Formula & Space group & Theory & Theoretical band-gap energy [eV] & expt. \\
\hline
GaSiPN₄ & R3̄ & r2SCAN & 4.64 & - \\
(SF₃)(BF₄) & P3₁ & HSE06+D3 & 7.89 & - \\
TaNb2O3 & P4/mmm & r2SCAN & 0.00 & - \\
CuPd₃O₄ & Pnnm & HSE06 & 1.82 & - \\
Ta2Ru4ZnSi & P4/mmm & HSE06 & 0.13 & - \\
ScTi₂Ru₃ & P3̄m1 & r2SCAN & 0.00 & - \\
Gd₃Au₅O₁₂ & P1̄ & HSE06 & 2.94 & - \\
KNa₅V₂O₂S₆ & P2₁ & HSE06 & 2.92 & - \\
Mg(OH)Br & P6₃mc & r2SCAN+rVV10 & 3.47 & - \\
HfSiO4 & I41/amd & DD-r2SCANH with spin-orbit coupling & 8.62 & HfSiO4 (amorphous): band gap = 6.0 eV \\
Zn₂AsI & Pmmn & r2SCAN+rVV10 & 1.08 & - \\
Cu6Cr3RhMo4O24 & C2/c & r2SCAN & 0.45 & - \\
CsAgCuTaTe₄ & Ama2 & r2SCAN & 1.48 & - \\
YZr₂B₆ & P6/mmm & r2SCAN & 0.00 & - \\
Cu₂CdSiTe₂S₂ & C2 & HSE06 & 1.62 & - \\
Pd₃As₂Se₈ & P3̄m1 & HSE06 & 1.03 & - \\
PON & Ima2 & GW (G₀W₀@r2SCAN) & 8.25 & - \\
CsCuGeSe3 & P2221 & HSE06 & 1.53 & - \\
Be₃InPS₃ & R3m & HSE06 & 2.96 & - \\
In₄S₃ & Pnnm & HSE06 & 1.13 & - \\
ordered Hg₀.₅Zn₀.₅Br₂ & R3̄m & HSE06 & 3.10 & - \\
MoTeSe & P3̄m1 & r2SCAN+rVV10 & 0.59 & - \\
ScBeCF & R-3m & HSE06 & 2.24 & - \\
Sr₈Bi₄OF₂ & I4/mmm & r2SCAN+rVV10 & 1.24 & - \\
NaVO₃ & R3c & DD-RSH-CAM & 4.45 & NaVO3 (C2/c): band gap = 3.1 eV (powder, 295 K, diffuse reflectance) \\
Sc₂Fe & P1̄ & r2SCAN & 0.00 & - \\
Pb₂LaAl₃O₈ & Pn3̄m & r2SCAN & 3.39 & - \\
InAlTe2 & P63mc & HSEsol & 1.31 & - \\
MoZn₂Al & I4/mmm & PBEsol & 0.00 & - \\
MgBeSe₂ & I4̄2d & G0W0 with spin-orbit coupling & 4.40 & - \\
LiBiF4 & I41/a & HSE06 & 6.27 & - \\
LiH & F4̄3m & r2SCAN & 4.69 & - \\